Computed values

crystal & space group & case & experiment & functional & remark & result \\
\hline
Bi$_{2}$Al$_{2}$As$_{3}$Cl$_{3}$ & - & sheet & - & optB88-vdW & doubtful & ionization potential 5.63 eV \\
Mg$_{2}$Zn$_{3}$O$_{5}$ & R3m & +2.4% biaxial strain in the (0001) plane, other dimensions held & - & PET-OMat-S (machine-learned potential) & - & energy relative to the unstrained cell 12.36 meV/atom; mean in-plane stress, positive in tension 6.369 GPa \\
ScGaAl$_{2}$N$_{4}$ & Pm & - & - & PBEsol & - & density 4.024 g/cm³; mean distance to the nearest neighbour 1.919 Å; lattice constant a 5.142 Å; lattice constant b 3.220 Å; lattice constant c 5.600 Å; β of the conventional cell 90.19 ° \\
B2 WMo & - & - & - & LDA & - & volume 15.3 Å³ per atom \\
TiNbCo$_{4}$ & Pmma & +2.4% biaxial strain in the (010) plane & - & PBE & - & density of states within about 0.4 eV of the Fermi level 1.501 states/eV per atom; spin polarisation near the Fermi level -13.23 %; largest spin moment on one atom 0.570 μB \\
anticotunnite Na$_{2}$S & - & - & - & mBJ & doubtful & hole mass (harmonic mean over directions) 1.450 m_e \\
BaSrHf2O6 & P4/mmm & - & - & PBE & - & computed smallest direct gap 4.096 eV \\
ZrSi$_{2}$O$_{6}$ & C222 & +3.6% biaxial strain in the (001) plane, other dimensions held & - & SevenNet-0+D3(BJ) (machine-learned potential) & - & energy relative to the unstrained cell 29.83 meV/atom; mean in-plane stress, positive in tension 7.330 GPa \\
Ag$_{3}$Cu$_{4}$Al$_{3}$ & P3m1 & - & - & r²SCAN & - & lattice constant a 2.801 Å; lattice constant c 21.21 Å; density 7.591 g/cm³; mean distance to the nearest neighbour 2.617 Å; shortest distance from Ag to its first shell of neighbours 2.732 Å; longest distance from Ag to its first shell of neighbours 2.807 Å \\
TiVAl$_{2}$ & Pmmm & on the lattice of TiVSi2 & - & LDA & - & density of states within about 0.2 eV of the Fermi level 0.757 states/eV per atom; mean Fermi velocity 3.739 10⁵ m/s \\
Sn$_{2}$GeSiO$_{8}$ & Cmm2 & +3% biaxial strain in the (010) plane, other dimensions held & - & MACE-MPA-0 (machine-learned potential) & - & lowest optical phonon at the zone centre (negative if imaginary) 84.00 cm⁻¹ \\
WNbS$_{4}$ & P$\bar{6}$m2 & - & - & PBE & - & density of states within about 0.2 eV of the Fermi level 0.421 states/eV per atom \\
CdMgAuSn & F$\bar{4}$3m & - & - & PET-MAD-S 1.6 (machine-learned potential) & - & formation energy -0.04 eV per atom \\
rutile (TiO$_{2}$) & - & +1.8% shear strain between [110] and [001] & unstrained TiO2 (rutile, P42/mnm): band gap = 3.1 eV (bulk) & HSE06 & - & computed band gap 3.31 eV \\
tetragonal PbTiO3 & P4mm & +1.6% uniaxial strain along [001] & unstrained PbTiO3 (P4mm): electronic permittivity = 6.25, refractive index = 2.668 (ceramic, at 633 nm, 300 K, ellipsometry) & PBE & - & lowest optical phonon at the zone centre (negative if imaginary) 93.62 cm⁻¹; mean electronic relative permittivity 6.069; long-wavelength refractive index (mean over directions) 2.463; birefringence (extraordinary less ordinary index) -0.055 \\
WMoSe$_{3}$Te & - & sheet, +1.5% uniaxial strain in its plane, at right angles to a shortest lattice vector, other dimensions held & - & RPBE & doubtful & electron affinity 3.94 eV \\
L10 VIr & P4/mmm & -0.75% biaxial strain in the (001) plane & unstrained VIr (P4/mmm): volume = 14.00 Å³/atom (diffraction) & PBEsol & - & volume 13.4 Å³ per atom \\
GeSb2S4 & - & sheet, on the lattice of GeSb2Se4 & - & rev-vdW-DF2 & doubtful & density of states within about 0.2 eV of the Fermi level 0.145 states/eV per atom \\
Sr2ScNbO6 & Pmm2 & - & - & rSCAN & - & formation energy -3.40 eV per atom \\
VBi$_{6}$P$_{4}$ & P6$_{3}$mc & - & - & PBE & - & largest spin moment on one atom 0.000 μB \\
Sn$_{3}$CdO$_{4}$ & P4mm & - & - & rVV10 & - & density 5.942 g/cm³; mean distance to the nearest neighbour 2.249 Å; lattice constant a 3.966 Å; lattice constant c 9.461 Å; mean distance from the Cd site to its 4 nearest neighbours 2.217 Å \\
TiWCP & R3m & - & - & PET-MAD-S 1.6 (machine-learned potential) & - & lowest optical phonon at the zone centre (negative if imaginary) 192.7 cm⁻¹ \\
K$_{2}$ZnF$_{2}$Cl$_{2}$ & I4/mmm & - & - & rVV10 & - & hole mass (harmonic mean over directions) 0.882 m_e \\
YInTaNbO$_{8}$ & P2 & - & - & PBEsol & - & mean electron effective mass 1.86 electron masses \\
Pd$_{2}$NiCd & Pmm2 & spins alternating (010) planes & - & LDA & - & computed band gap 0.00 eV \\
W$_{3}$Ge$_{2}$Si$_{4}$ & Cm & +0.75% biaxial strain in the (100) plane & - & LAK & - & computed band gap 0.00 eV \\
In2GaAlSe6 & P-6m2 & - & - & PBEsol+D3(BJ)-ATM & - & computed band gap 0.00 eV \\
Hg$_{2}$GeSe$_{4}$ & I$\bar{4}$ & +1% biaxial strain in the (100) plane & unstrained Hg2GeSe4 (I-4): optical gap = 1.17 eV (at an unstated temperature, by diffuse reflectance) & HSE06@PBE & - & computed band gap 1.15 eV \\
Fe$_{2}$CrO$_{4}$ & Imma & - & - & PBE+U & - & largest spin moment on one atom 4.290 μB \\
LiInW2O8 & P2 & - & - & HSE06 & - & computed smallest direct gap 4.600 eV \\
famatinite-type Ga$_{3}$AlAs$_{4}$ & - & +1% uniaxial strain along [100] & - & PBEsol & - & hole mass (harmonic mean over directions) 0.107 m_e; energy relative to the unstrained cell 0.512 meV/atom; uniaxial stress, positive in tension 0.767 GPa \\
L12 TiPd$_{3}$ & - & - & - & r²SCAN+SOC & - & bulk modulus 198 GPa \\